Computed values

Task: estimate the MS-B86bl result for MoSi2-type Ti2Pd in I4/mmm, #139 (under biaxial strain of -4.5% in the (100) plane).
Answer: volume 15 Å³/atom
Experiment gives unstrained Ti2Pd (I4/mmm) a volume of 16.00 Å³/atom (diffraction).

Task: estimate the TPSS result for tetragonal SrAu2Zn2 in I4/mmm, #139.
Answer: volume 21 Å³/atom

Q: What does r²SCAN+D3(BJ) give for trigonal SrAu2Te2 in P-3m1, #164?
A: The volume is 29 Å³/atom.

Task: estimate the r2SCAN meta-GGA result for orthorhombic Ca2AsSb2 in Immm, #71.
Answer: volume 27 Å³/atom

Task: estimate the CHGNet 0.3.0 (machine-learned potential) result for TiO2-II in Pbcn, #60.
Answer: volume 11 Å³/atom
In experiments on TiO2 (P42/mnm), the volume is 10.39 Å³/atom (diffraction).

Task: estimate the r2SCAN meta-GGA result for orthorhombic GaAlNP in Pmc21, #26 (under 6 GPa pressure).
Answer: volume 14 Å³/atom

Q: What does PBEsol+D4 give for KIBr2 in R-3m?
A: The volume is 34 Å³/atom.

Task: estimate the MACE-MPA-0+D3(BJ) (machine-learned potential) result for monoclinic Zn2Ge3O8 in C2/m, #12.
Answer: volume 11 Å³/atom
When Zn2Ge3O8 (P4332) is measured, the volume is 10.65 Å³/atom (diffraction).